DFT results

IrSr₂H₅ (space group I4mm), +3.6% uniaxial strain along [001], other dimensions held / GW (G0W0@HSE06) / theoretical E_g (direct): 1.963 eV
NbAg₃Se₄ (space group P4̄3m) / PBEsol / K_0: 26 GPa
AlInN₂ (space group Pmc2₁), -2.4% biaxial strain in the (010) plane / r2SCAN-L / atomic volume: 12.4 Å3/atom
Ta₃As (space group Pm3̄n) / MACE-MPA-0 (machine-learned potential) / speed of sound (longitudinal, polycrystalline): 5.155 km s⁻¹ / shear sound speed (polycrystalline): 2.269 km s⁻¹ / θ_D from elastic constants: 295.3 K
Sn₂ZrS₄Se₂ (space group Cm), +0.75% biaxial strain in the (010) plane / PET-OMat-S+D3(BJ) (machine-learned potential) / atomic volume: 23.8 Å3/atom
PtRhCo₈ (space group P4/m) / optB88-vdW (remark: doubtful: it includes the strain energy of another functional's geometry) / formation energy from the elements: 0.01 eV/atom
MgPbC₂O₆ (space group R3̄) / PBEsol / min. optical phonon freq. at Γ (imag. as negative): 81.12 cm-1
Li₃PSe₄ (lithium tetraselenophosphate) (space group I4̄2m) / HSE06 / theoretical energy band gap: 2.98 eV
fcc copper, +2% uniaxial strain along [001], other dimensions held / PBEsol / resistivity ρ at 300 K: 1.7 uOhm cm; vs experiment: unstrained Cu (Fm-3m): resistivity = 1.678 μΩ cm (polycrystal, 293 K, handbook value)
SnTl₂HgI₄ (space group C2/m) / MACE-MPA-0 (machine-learned potential) / formation energy from the elements: -0.65 eV/atom
SnPb₂SrTe₄ (space group P4/mmm) / mBEEF / m_h* (harmonic average over directions): 0.145 mₑ
B4P3Sb (space group Amm2), -0.75% uniaxial strain along [100] / PBEsol / strain energy: 0.754 meV per atom / uniaxial stress (+ tensile, − compressive): -2.445 GPa